Calculated properties

crystal; space group; case; experiment; theory; remark; result
ZrO2; Pca21; -2% biaxial strain in the (001) plane; -; rigid-ion Morse (force field); -; "energy relative to the unstrained cell 18.40 meV/atom; mean in-plane stress, positive in tension -13.28 GPa"
3R graphite (C); -; initially C2/m; -; MACE-MPA-0 (machine-learned potential); doubtful: it includes the strain energy of another functional's geometry; energy relative to the R-3m (form 1) structure 0.010 meV/atom
TaC; P-6m2, no. 187; at the lattice parameters of MoC; unstrained TaC (Fm-3m): Poisson's ratio 0.24 (experiment of Brown et al. 1966), Debye temperature 616 K (calorimetric, per gram-atom basis, average or preferred value, low-temperature heat capacity); MACE-MPA-0 (machine-learned potential); -; "elastic constant C44 108.7 GPa; Poisson's ratio (Hill average) 0.388; longitudinal speed of sound in a polycrystal 6.919 km/s; transverse speed of sound in a polycrystal 2.962 km/s; elastic Debye temperature 458.3 K"
Tl2YAuCl6; Fm-3m, no. 225; -; -; PBE; without LO-TO splitting; highest zone-center phonon 291 cm⁻¹
Ti4Pt3NiSi8; Pm, no. 6; uniaxially strained by +1% along [001]; -; PBE; -; "lattice constant a 5.776 Å; lattice constant b 3.613 Å; lattice constant c 11.84 Å; density 7.146 g/cm³; mean distance to the nearest neighbour 2.445 Å; shortest distance from Pt to its first shell of neighbours 2.411 Å"
LiCu3Al4O8; C2, no. 5; (010) biaxial strain, ε = -1%; -; PBEsol; doubtful; hole mass (harmonic mean over directions) 5.567 m_e
LiCuZr4Sb6; I-42m; -; -; PBEsol; -; density of states within about 0.4 eV of the Fermi level 0.558 states/eV per atom
ordered Si0.5Ge0.5; P21/m, no. 11; (001) biaxial strain, ε = +2%; -; PBEsol; -; "lattice constant a 5.644 Å; lattice constant b 4.002 Å; lattice constant c 7.780 Å; density 3.807 g/cm³; mean distance to the nearest neighbour 2.388 Å; shortest distance from Si to its first shell of neighbours 2.362 Å"